crystal & space group & functional & remark & formation enthalpy [eV per atom] & experiment \\
\hline
Au$_{2}$Cu$_{2}$In$_{3}$Sn & Pmm2, No. 25 & PET-OMat-S (machine-learned potential) & - & -0.09 & - \\
Pb3ZrTi2O9 & Pm & PBE & - & -2.37 & - \\
cubic Sr$_{2}$NiWO$_{6}$ & - & PBEsol & - & -2.40 & - \\
BaCd3O4 & Pm-3m & PBEsol & doubtful: it includes the strain energy of another functional's geometry & -1.22 & - \\
V$_{3}$Mn$_{3}$Sn$_{2}$ & Amm2, No. 38 & WC & doubtful: it includes the strain energy of another functional's geometry & 0.00 & - \\
NiFe & Pm$\bar{3}$m, No. 221 & optB88-vdW & doubtful: it includes the strain energy of another functional's geometry & 0.10 & - \\
Zr2MoHfSi4 & Pm & PET-OMat-S (machine-learned potential) & - & -0.71 & - \\
ScNbO$_{4}$ & P$\bar{4}$m2, No. 115 & PBEsol & - & -3.04 & - \\
LiPd$_{2}$Sn$_{2}$ & P4/nmm, No. 129 & r²SCAN & doubtful: it includes the strain energy of another functional's geometry & -0.38 & - \\
GeSe & P6$_{3}$mc, No. 186 & PET-OMat-S (machine-learned potential) & doubtful: it includes the strain energy of another functional's geometry & -0.12 & GeSe (Pnma): formation enthalpy = -50.3 kJ/mol (298.15 K, fluorine combustion calorimetry) \\
ordered In$_{0.75}$Ga$_{0.25}$Se & Cm, No. 8 & PET-OMAD-S+D3(BJ) (machine-learned potential) & - & -0.44 & - \\
ordered Si$_{0.5}$Ge$_{0.5}$ & I$\bar{4}$m2, No. 119 & PBE & doubtful: it includes the strain energy of another functional's geometry & 0.33 & - \\
ordered AlIn$_{0.5}$Ga$_{0.5}$O$_{3}$ & P$\bar{6}$m2, No. 187 & PBE & doubtful: it includes the strain energy of another functional's geometry & -1.99 & - \\
Nb3VSe8 & P3m1 & PBE & doubtful: it includes the strain energy of another functional's geometry & -0.79 & - \\
AgScSe$_{2}$ & P4/mmm, No. 123 & LDA & - & -1.00 & - \\
B2 RuGa & Pm$\bar{3}$m, No. 221 & PBEsol & - & -0.32 & formation enthalpy = -70.8 kJ/mol (give or take 0.024, by direct synthesis calorimetry) \\
Cl2 H1 Na1 Zn1 & No. 47 & PBEsol & - & -0.97 & - \\
Pb$_{2}$LaNbO$_{6}$ & Fm$\bar{3}$m, No. 225 & PBEsol & - & -2.13 & - \\
KCoSiO$_{4}$ & Cc, No. 9 & PBE+U & - & -2.33 & - \\
AgCu$_{3}$O$_{2}$ & R$\bar{3}$m, No. 166 & PBEsol & doubtful & -0.35 & - \\
Al2Ga3N3P2 & R3m & LDA & - & -0.55 & - \\
In$_{2}$Cr$_{2}$Ga$_{2}$O$_{9}$ & Pbam, No. 55 & PBE+U & - & -2.05 & - \\
ordered ZnS$_{0.75}$Se$_{0.25}$ & P3m1, No. 156 & MACE-MPA-0 (machine-learned potential) & - & -0.78 & - \\
Y3TaO7 & C2221 & r²SCAN & doubtful: it includes the strain energy of another functional's geometry & -3.77 & - \\